Q: What does SCAN+rVV10 give for a S dopant on a P site (S_P) in Ga2PSb (I-42d, tetragonal) (1 out of 10)?
A: The calculated maximum bandgap in the neighbourhood of the Fermi energy is 0.745 eV and the calculated energy gap between occupied and unoccupied states is 0.000 eV.

Q: What does GAM give for a P dopant on an O site (P_O) (site 2 of 4) in calcium monoaluminate (CaAl2O4) (P2_1/m, monoclinic) (P doping level: 12.5%)?
A: The calculated maximum bandgap in the neighbourhood of the Fermi energy is 2.338 eV and the calculated energy gap between occupied and unoccupied states is 0.000 eV.

Q: What does r²SCAN+D3(BJ)-ATM give for neutral antisite As on the Al sublattice (As_Al) (site 2 of 3) in Ga5Al3P5As3 (Pm, monoclinic) (supercell size: 32 atoms)?
A: The calculated maximum bandgap in the neighbourhood of the Fermi energy is 0.455 eV and the calculated energy gap between occupied and unoccupied states is 0.000 eV.

Q: What does r²SCAN+D3(BJ)-ATM give for a C dopant on a Se site (C_Se) in 2H β-gallium(II) selenide (1 out of 16)?
A: The calculated maximum bandgap in the neighbourhood of the Fermi energy is 1.090 eV and the calculated energy gap between occupied and unoccupied states is 0.460 eV.
Experimentally, undoped GaSe (P63/mmc) has a band gap of 2.0 eV.

Q: What does HSE06 give for S substituting for O (3-fold site) in NaLa2C3O9F (P-6m2) (1 in 27)?
A: The calculated maximum bandgap in the neighbourhood of the Fermi energy is 5.150 eV and the calculated energy gap between occupied and unoccupied states is 5.150 eV.

Q: What does r²SCAN+rVV10 give for RbScTl2I6 (R3, rhombohedral)?
A: The calculated maximum bandgap in the neighbourhood of the Fermi energy is 2.546 eV and the calculated energy gap between occupied and unoccupied states is 2.546 eV.

Task: estimate the HSE06 result for an Ag dopant on a Pt site (Ag_Pt) in TiMnPtAl (F-43m, cubic) (1 out of 8).
Answer: calculated maximum bandgap in the neighbourhood of the Fermi energy 0.594 eV and calculated energy gap between occupied and unoccupied states 0.000 eV

Q: What does B3PW91 give for a neutral Te-on-Se antisite (site 6 of 6) in WMo3Se6Te2 (Cm) (24-atom cell)?
A: The calculated maximum bandgap in the neighbourhood of the Fermi energy is 1.704 eV and the calculated energy gap between occupied and unoccupied states is 1.704 eV.

Q: What does HSE06 give for Cd3ZnSn2O8 (Imm2, orthorhombic)?
A: The calculated maximum bandgap in the neighbourhood of the Fermi energy is 2.016 eV and the calculated energy gap between occupied and unoccupied states is 2.016 eV.

Task: estimate the HSE06 result for a Rh dopant on a Ge site (Rh_Ge) in LiNbO3-type zinc metagermanate (Rh doping level: 12.5%).
Answer: calculated maximum bandgap in the neighbourhood of the Fermi energy 1.727 eV, calculated energy gap between occupied and unoccupied states 1.642 eV, total spin moment per cell 1 μ_B and largest atomic spin magnetic moment 0.696 μ_B

Q: What does CAM-B3LYP give for a neutral vacant P site (Va_P) (next to 3 Al and 1 Ga) in GaAl2P3 (P6_3mc, hexagonal) (supercell size: 36 atoms)?
A: The calculated maximum bandgap in the neighbourhood of the Fermi energy is 1.695 eV, the calculated energy gap between occupied and unoccupied states is 0.000 eV, the total spin moment per cell is 1 μ_B and the largest atomic spin magnetic moment is 0.176 μ_B.

Q: What does HSE06 give for LiTlPb2O6 (R3, rhombohedral)?
A: The calculated maximum bandgap in the neighbourhood of the Fermi energy is 1.135 eV and the calculated energy gap between occupied and unoccupied states is 1.135 eV.

Task: estimate the HSE06 result for a K dopant on a Cs site (K_Cs) in CsAgAu2Se2 (C2/m, monoclinic) (1 out of 6).
Answer: calculated maximum bandgap in the neighbourhood of the Fermi energy 2.520 eV and calculated energy gap between occupied and unoccupied states 2.520 eV

Task: estimate the HSE06 result for a neutral Cu interstitial defect (Cu_i) in Y4Sc3InN8 (R3m, rhombohedral) (supercell size: 48 atoms).
Answer: calculated maximum bandgap in the neighbourhood of the Fermi energy 1.231 eV and calculated energy gap between occupied and unoccupied states 0.000 eV

Q: What does r2SCAN give for NaCaCrH6 (F-43m, cubic)?
A: The calculated maximum bandgap in the neighbourhood of the Fermi energy is 2.727 eV and the calculated energy gap between occupied and unoccupied states is 2.727 eV.

Q: What does HSE06 give for a neutral Te-on-Se antisite (site 1 of 3) in Cd4Hg2Se3Te3 (P3m1) (36-atom cell)?
A: The calculated maximum bandgap in the neighbourhood of the Fermi energy is 0.427 eV and the calculated energy gap between occupied and unoccupied states is 0.427 eV.

Q: What does MS-PBEl give for Hf2Zr2S5Se3 (P3m1, trigonal)?
A: The calculated maximum bandgap in the neighbourhood of the Fermi energy is 0.813 eV and the calculated energy gap between occupied and unoccupied states is 0.813 eV.

Task: estimate the HISS result for a neutral vacant F site (Va_F) (site 1 of 3) in Sc2InF7 (Cmmm, orthorhombic) (supercell size: 30 atoms).
Answer: calculated maximum bandgap in the neighbourhood of the Fermi energy 3.417 eV, calculated energy gap between occupied and unoccupied states 1.253 eV, total spin moment per cell 1 μ_B and largest atomic spin magnetic moment 0.122 μ_B

Q: What does optB86b-vdW+U give for Te substituting for Ca in Ca2SnO4 (Pbam) (1 in 8)?
A: The calculated maximum bandgap in the neighbourhood of the Fermi energy is 1.492 eV and the calculated energy gap between occupied and unoccupied states is 1.492 eV.
As measured, undoped Ca2SnO4 (Pbam) has a band gap of 5.05 eV.

Q: What does HSE06 give for the neutral Ti self-interstitial (Ti_i) in Mg6TiO8 (Fm-3m, cubic) (supercell size: 30 atoms)?
A: The calculated maximum bandgap in the neighbourhood of the Fermi energy is 2.885 eV, the calculated energy gap between occupied and unoccupied states is 1.816 eV, the total spin moment per cell is 2 μ_B and the largest atomic spin magnetic moment is 0.821 μ_B.

Q: What does CAM-B3LYP give for NiTcBr6 (P-31m, trigonal) (remark: doubtful: the run may have ended in a false, metastable or unconverged electronic or spin state)?
A: The calculated maximum bandgap in the neighbourhood of the Fermi energy is 4.405 eV, the calculated energy gap between occupied and unoccupied states is 4.405 eV and the largest atomic spin magnetic moment is 1.554 μ_B.

Task: estimate the HSE06 result for Al substituting for Si in Ti3SiO8 (P2/m) (1 in 4).
Answer: calculated maximum bandgap in the neighbourhood of the Fermi energy 2.986 eV and calculated energy gap between occupied and unoccupied states 0.000 eV

Task: estimate the TASK result for a neutral Cd vacancy in MgCdZn2O4 (I-42m) (32-atom cell) (remark: doubtful: the cell, or its vacuum, may be too small for this result).
Answer: calculated maximum bandgap in the neighbourhood of the Fermi energy 1.763 eV and calculated energy gap between occupied and unoccupied states 0.604 eV

Task: estimate the HSE06 result for a Te dopant on a Se site (Te_Se) (2-fold site) in Ga5P3Se3 (Pm, monoclinic) (1 out of 9).
Answer: calculated maximum bandgap in the neighbourhood of the Fermi energy 1.105 eV and calculated energy gap between occupied and unoccupied states 1.105 eV

Q: What does HSE06 give for neutral antisite P on the In sublattice (P_In) (site 2 of 3) in InAlPSb (Pmm2, orthorhombic) (supercell size: 24 atoms)?
A: The calculated maximum bandgap in the neighbourhood of the Fermi energy is 0.304 eV, the calculated energy gap between occupied and unoccupied states is 0.304 eV, the total spin moment per cell is 0.000 μ_B and the largest atomic spin magnetic moment is 0.000 μ_B.

Task: estimate the HSE06 result for V substituting for Sn in SrSnO3 (Imma) (1 in 6) (remark: doubtful).
Answer: calculated maximum bandgap in the neighbourhood of the Fermi energy 2.959 eV
Experiment gives undoped SrSnO3 (Pnma) a band gap of 4.1 eV.

Q: What does AM05 give for the neutral N self-interstitial (N_i) in Sc3In2Al3N8 (P2/m, monoclinic) (supercell size: 32 atoms) (remark: doubtful: the moment doesn't fit the electron count, so bands are partly filled on this k-mesh)?
A: The calculated maximum bandgap in the neighbourhood of the Fermi energy is 0.766 eV and the calculated energy gap between occupied and unoccupied states is 0.000 eV.

Task: estimate the WC result for Na substituting for Sr in SrAg2S2 (Fddd) (1 in 6).
Answer: calculated maximum bandgap in the neighbourhood of the Fermi energy 1.977 eV and calculated energy gap between occupied and unoccupied states 0.000 eV

Q: What does LDA give for rhombohedral LaGaO3 (R-3c)?
A: The calculated maximum bandgap in the neighbourhood of the Fermi energy is 3.616 eV and the calculated energy gap between occupied and unoccupied states is 3.616 eV.
When LaGaO3 (orthorhombic perovskite, Pnma) is measured, the band gap is 4.4 eV.

Task: estimate the HSE06 result for germanium oxide (GeO2) (Ama2, orthorhombic).
Answer: calculated maximum bandgap in the neighbourhood of the Fermi energy 5.748 eV and calculated energy gap between occupied and unoccupied states 5.748 eV
Measurements on GeO2 (amorphous) find an optical gap of 5.63 eV.

Task: estimate the DD-PBE0 result for a H dopant on an O site (H_O) in LiFeC2O6 (R-3, rhombohedral) (1 out of 24) (remark: not the ground state).
Answer: calculated maximum bandgap in the neighbourhood of the Fermi energy 1.426 eV, calculated energy gap between occupied and unoccupied states 0.949 eV, total spin moment per cell 19 μ_B and largest atomic spin magnetic moment 4.194 μ_B

Task: estimate the HSEsol result for Ba2PrSbO6 (R-3) (remark: doubtful).
Answer: calculated maximum bandgap in the neighbourhood of the Fermi energy 3.394 eV and calculated energy gap between occupied and unoccupied states 3.394 eV